* Pb (space group Fm-3m): PBEsol mean atomic volume 29.9 Å^3/atom; vs observed: volume 30.32 Å³/atom (diffraction)
* ZnPb$_{3}$ (space group Fm$\bar{3}$m): PET-OMat-S (machine-learned potential) mean atomic volume 29.0 Å^3/atom
* Sc$_{6}$GaN$_{7}$ (space group Immm), (001) plane strained biaxially by -1%: SevenNet-l3i5 (machine-learned potential) mean atomic volume 11.2 Å^3/atom
* CaYScO4 (space group I4mm): PBE mean atomic volume 13.6 Å^3/atom
* Mn2NiLiSb2 (space group R3m): PBEsol mean atomic volume 17.3 Å^3/atom
* cubic tungstic oxide, (110) plane strained biaxially by -1%: PBE mean atomic volume 13.6 Å^3/atom; vs observed: unstrained WO3 (P21/c): volume 13.22 Å³/atom (diffraction)
* CuAu-ordered Al$_{0.5}$Ga$_{0.5}$N, (001) plane strained biaxially by -1%: r2SCAN+D3(BJ) mean atomic volume 10.7 Å^3/atom
* ScGaO$_{3}$ (space group R3c), -2% [0001] uniaxial strain: PET-OMat-S (machine-learned potential) mean atomic volume 10.9 Å^3/atom
* AlV (space group P$\bar{6}$m2): LDA mean atomic volume 13.7 Å^3/atom
* HfWS2Se2 (space group P3m1): PBE+D3(BJ) mean atomic volume 20.5 Å^3/atom
* CaCdAsBr (space group Pmm2), at 1 GPa: PBE mean atomic volume 34.5 Å^3/atom
* ordered In$_{0.75}$Ga$_{0.25}$N (space group Pm): CHGNet 0.3.0+D3(BJ) (machine-learned potential) mean atomic volume 14.5 Å^3/atom
* O'3-sodium nickelate (space group C2/m): PBEsol mean atomic volume 9.8 Å^3/atom; vs observed: volume 9.98 Å³/atom (diffraction)
* ordered PbTe$_{0.25}$Se$_{0.75}$ (space group Pm$\bar{3}$m), -3.6% [111] uniaxial strain: optB86b-vdW mean atomic volume 30.2 Å^3/atom
* ordered In$_{0.5}$Ga$_{0.25}$Al$_{0.25}$P (space group P$\bar{4}$m2): PET-OMat-S+D3(BJ) (machine-learned potential) mean atomic volume 22.7 Å^3/atom
* AlBP$_{2}$ (space group Pmm2): r2SCAN+D3(BJ) mean atomic volume 19.9 Å^3/atom